r²SCAN+rVV10 gives PbThF6 (space group P2_1/m, no. 11) a calculated energy band gap of 5.74 eV.
HSE06 gives RbLi3SiO4 (space group P-1, no. 2) a calculated energy band gap of 6.21 eV.
HSE06 predicts that Li5CuO4 (space group C2/m, no. 12) has a calculated energy band gap of 2.68 eV.
HSE06 gives silver(I) phosphate (space group R3c, no. 161) a calculated energy band gap of 2.01 eV.
HSE06 predicts that Sr3La2Al2O7(O2)2 (space group I4/mmm, no. 139) has a calculated energy band gap of 4.27 eV.
HSE06 gives CsZrF5 (space group P4/mmm, no. 123) a calculated energy band gap of 8.23 eV.
PBE predicts that neodymium oxytelluride (space group P-3m1, no. 164) (remark: 4f levels left out) has a calculated energy band gap of 0.93 eV.
DD-r²SCANH with spin-orbit coupling predicts that palladium selenite (space group P2_1/m, no. 11) has a calculated energy band gap of 3.38 eV. In the lab, PdSeO3 (P21/m) shows an optical gap of 2.71 eV (nanostructure, 2 layers, UV-vis absorption).
HSE06 gives CsTaB2O6 (space group Pmn2_1, no. 31) a calculated energy band gap of 5.05 eV.
HSE06 predicts that BaMg2Bi2 (space group P-3m1, no. 164) has a calculated energy band gap of 1.12 eV.
r2SCAN gives Hg3WO6 (space group P4_2/mnm, no. 136) (without spin polarization) a calculated energy band gap of 1.53 eV.
r²SCAN+U gives Na5Fe3O8 (space group P-1, no. 2) a calculated energy band gap of 0.83 eV.
HSE06 gives SrCaCu2P2 (space group P-3m1, no. 164) a calculated energy band gap of 0.57 eV.
r²SCAN+rVV10 gives TiPO3F3 (space group P-1, no. 2) (without spin polarization) a calculated energy band gap of 3.36 eV.
r2SCAN gives Zr4CoSi (space group I422) a calculated energy band gap of 0.00 eV.
PBE gives Be2PO2F5 (space group Cm) a calculated energy band gap of 6.78 eV.